Crystal	Space group	System	Functional	Remark	Volume per atom [Å³ per atom]	experiment
Fe1 Ni2 Pt1	Pmma	+2.4% uniaxial strain along [100]	EAM (force field)	-	11.7	-
NaCl-type CdTe	-	-	rev-vdW-DF2	doubtful	28.0	CdTe (F-43m): volume = 34.01 Å³/atom (diffraction)
TiGe	F-43m	-	PET-OMAD-S (machine-learned potential)	-	24.0	-
2H-ScCuO2	P63/mmc	at 3 GPa	PET-OMat-S (machine-learned potential)	-	12.8	ScCuO2 (P63/mmc) at ambient pressure: volume = 12.79 Å³/atom (300 K, diffraction)
Ga3 In2 N5	R3m	-	GFN1-xTB (tight binding)	-	14.5	-
Ag1 Cu2 Ir1	C2/m	-	PW91	-	14.3	-
Zn2SeTe	R3m	+1% biaxial strain in the (0001) plane	PET-OMat-S (machine-learned potential)	-	27.0	-
Ga1 Li1 S2	Pmn21	-	PET-OMat-S+D3(BJ) (machine-learned potential)	-	19.6	Ga1 Li1 S2 (Pna21): volume = 19.90 Å³/atom (diffraction)